DFT results

| Compound | Symmetry | System | Theory | Remark | Top optical phonon [cm⁻¹] | experiment |
|---|---|---|---|---|---|---|
| Ni3Si | Pm-3m | -1.6% uniaxial strain along [111] | PET-MAD-S 1.6 (machine-learned potential) | without LO-TO splitting | 337 | - |
| fluorite-type PtSn2 | Fm-3m | - | DFT-PBEsol | without LO-TO splitting | 144 | - |
| Cu3Au-type LiAu3 | - | - | PET-OMAD-S (machine-learned potential) | without LO-TO splitting | 288 | - |
| α-LiAlO2 | R-3m | -4.5% uniaxial strain along [0001] | rigid-ion Morse (force field) | without LO-TO splitting | 878 | - |
| AgCuSn2 | P-3m1, no. 164 | - | revPBE | without LO-TO splitting | 184 | - |
| B4 magnesium sulfide | - | - | DFT-PBEsol | without LO-TO splitting | 339 | MgS (Fm-3m): highest zone-centre phonon = 240 cm⁻¹ (infrared spectroscopy) |
| B2PSb | P-4m2 | - | DFT-PBEsol | without LO-TO splitting | 704 | - |
| calcite calcium carbonate | - | (0001) in-plane biaxial strain of +1.6% | DFT-PBEsol | without LO-TO splitting | 1423 | CaCO3 (calcite, R-3c): highest zone-centre phonon = 1440 cm⁻¹ (powder, film, micro-Raman) |
| alpha-lithium oxide | - | - | rigid-ion Morse (force field) | without LO-TO splitting | 561 | highest zone-centre phonon = 520 cm⁻¹ (antifluorite, powder, Raman spectroscopy) |
| Ga2AlAs3 | I-4m2, no. 119 | uniaxially strained by +2.25% along [100] | DFT-PBEsol | without LO-TO splitting | 365 | - |
| hexagonal cadmium telluride | - | at 6 GPa | DFT-PBEsol | without LO-TO splitting | 176 | CdTe (F-43m) at ambient pressure: highest zone-centre phonon = 141 cm⁻¹ (Raman scattering) |
| WC-type hafnium monosulfide | P-6m2, no. 187 | - | optB88-vdW | without LO-TO splitting | 306 | - |
| HgBeS2 | R3m | - | DFT-PBEsol | without LO-TO splitting | 588 | - |
| RuIr | P-6m2, no. 187 | - | PET-OMAD-S (machine-learned potential) | without LO-TO splitting | 237 | - |
| Zr2MoC | P63/mmc, no. 194 | - | DFT (r2SCAN) | without LO-TO splitting | 516 | - |
| B3 aluminum phosphide | - | - | DFT-PBEsol | without LO-TO splitting | 434 | zone-centre TO phonon = 54.6 meV (300 K) |